First-principles data

At the PET-MAD-S 1.6 (machine-learned potential) level, ScRhCuAu (Pmmm) shows an atomic volume of 15 Å³/atom.
At the DFT (r2SCAN) level, Mg2Sb2O7 (C2/m) shows an atomic volume of 14 Å³/atom.
At the N12 level, NaCl-type lutetium monoselenide (remark: doubtful: it relaxed to a cell whose proportions differ from the given one's by over 8%) shows an atomic volume of 22 Å³/atom. As measured, it has a volume of 21.67 Å³/atom (diffraction).
At the DFT (PBEsol) level, KNaLiVSe4 (I-4) shows a calculated minimum direct band gap of 0.890 eV.
According to hybrid DFT (HSE06), Mn2CoGe (F-43m) (+4.5% [110]/[001] shear strain) (remark: doubtful: the run may have ended in a false, metastable or unconverged electronic or spin state) has a N(E) within ~0.2 eV of EF of 0.159 states/eV per atom, a spin polarisation in the vicinity of the Fermi level of 70.75 %, a maximum atom-resolved spin moment of 3.974 μ_B, a strain energy of 6.193 meV per atom and a shear stress of 3.279 GPa.
At the PET-OMAD-S (machine-learned potential) level, TaMo2 (Cmmm) shows an atomic volume of 16 Å³/atom.
According to BEEF-vdW, RbY2CsS4 (P-6m2) has a conduction-band effective mass of 0.59 m_0.
At the rev-vdW-DF2 level, HfCoPt2 (P4/mmm) shows a N(E) within ~0.4 eV of EF of 0.613 states/eV per atom, a spin polarisation in the vicinity of the Fermi level of -54.49 % and a maximum atom-resolved spin moment of 0.855 μ_B.
According to DFT (r2SCAN), Sc2RuPd (P4/mmm) (with the lattice vectors of Sc2RuNi) has a N(E) within ~0.2 eV of EF of 0.278 states/eV per atom, a Drude plasma energy ħω_p averaged over directions of 4.348 eV, a basal-plane Drude plasma energy ħω_p of 3.893 eV, an unscreened plasma frequency along c of 5.139 eV, a ρ × λ (directional average) of 18.96 10⁻¹⁶ Ω m² and a bulk resistivity × MFP, basal plane of 22.20 10⁻¹⁶ Ω m².
At the DFT (PBEsol) level, MnSi4 (Im-3m) shows a lowest Γ-point phonon frequency excluding acoustic modes (imaginary reported as negative) of -110.8 1/cm.
According to rVV10, Ge2O3 (R-3) has a lowest Γ-point phonon frequency excluding acoustic modes (imaginary reported as negative) of 137.1 1/cm.
According to HSE06+D3, CaMgAsI (R-3m) has a calculated minimum direct band gap of 3.256 eV.
At the PBE0+SOC level, stannite copper cadmium germanium selenide (I-42m) (-3.6% biaxial strain in (001), no Poisson relaxation) shows a calculated minimum direct band gap of 1.721 eV, a strain energy of 28.42 meV per atom and an average in-plane stress (σxx + σyy)/2 (tensile > 0) of -5.890 GPa. In experiments on unstrained Cu2CdGeSe4 (α, stannite type, I-42m), the band gap is 1.29 eV.
According to DFT-LDA, Cd5OS4 (I-4m2) (remark: doubtful: it includes the strain energy of another functional's geometry) has a formation energy per atom of -0.7 eV per atom.
According to DFT (r2SCAN), MgCdO2 (R-3m) (+1.6% biaxial strain in the (0001) plane) has a strain perpendicular to the (0001) plane of -1.075 %.
According to MACE-MPA-0 (machine-learned potential), L12 Ni3Pd has a formation energy per atom of 0.0 eV per atom.
At the DFT (PBEsol) level, Ba2CdH6 (Fm-3m) (on the lattice of Ba2MgH6) shows a total (electronic + ionic) dielectric constant of 19.
According to PET-OMat-S (machine-learned potential), V2Ir3 (I4/mmm) (remark: doubtful: the cell is unstable against strain in DFT) has a C11 of 164.3 GPa, a C12 of 391.9 GPa, a C13 of 208.1 GPa, a C33 of 333.9 GPa and a C44 of 100.6 GPa.
According to DFT (r2SCAN), K2CaZn2Te4 (C2/m) has a lowest Γ-point phonon frequency excluding acoustic modes (imaginary reported as negative) of 48.31 1/cm, a mean electronic dielectric constant ε∞ of 5.430 and a directionally averaged long-wavelength refractive index of 2.330.
At the PBEsol+DMFT level, L10 VPt shows a largest lasting magnetic moment of any d shell in the paramagnetic regime of 0.350 μ_B, a highest instantaneous on-site magnetic moment of the d electrons of 1.941 μ_B and a quasiparticle mass enhancement of 1.397.
At the MACE-MPA-0 (machine-learned potential) level, PtGeSi (F-43m) shows an atomic volume of 17 Å³/atom.
At the DFT (PBEsol) level, Mg3Zn3S2TeSe3 (Cm) shows an atomic volume of 24 Å³/atom.
According to DFT (PBEsol), SrCd2O3 (Immm) (on the lattice of SrZn2O3) (remark: doubtful: the gap is so narrow that the bands may be crossed or inverted) has a calculated minimum direct band gap of 1.157 eV.
According to r2SCANh, BaHfS3 (barium hafnium sulfide) (R-3c) has a calculated minimum direct band gap of 2.053 eV.
At the DFT (PBEsol) level, Sc2Ni2Ge (Immm) shows a lowest Γ-point phonon frequency excluding acoustic modes (imaginary reported as negative) of 114.2 1/cm.
At the DFT (PBEsol) level, MoCoRh5Ge (Pmmm) (remark: without LO-TO splitting) shows a maximum zone-center phonon frequency (no LO-TO splitting) of 261 1/cm.
According to DD-r2SCANH, Ca3CdO4 (Pmmm) (under biaxial strain of -1% in the (001) plane) has a calculated minimum direct band gap of 5.459 eV.
According to rVV10, Ti4S5Te3 (P3m1) (with the lattice vectors of Sn4S5Te3) has a lowest Γ-point phonon frequency excluding acoustic modes (imaginary reported as negative) of -155.2 1/cm.
According to PET-OMat-S (machine-learned potential), Ca2PdPtGa4Sn2 (Amm2) has an atomic volume of 22 Å³/atom.
At the DFT (r2SCAN) level, NbTaW2Si2 (Fmm2) (with the lattice vectors of HfTaW2Si2) shows a N(E) within ~0.2 eV of EF of 0.719 states/eV per atom.
At the WC level, FeAu2Rh (I-4m2) (external pressure of 4 GPa) shows a magnetization M of 1.0 μB/atom.
According to hybrid DFT (HSE06), Sr2ZrTiO6 (Pm) has an atomic volume of 17 Å³/atom.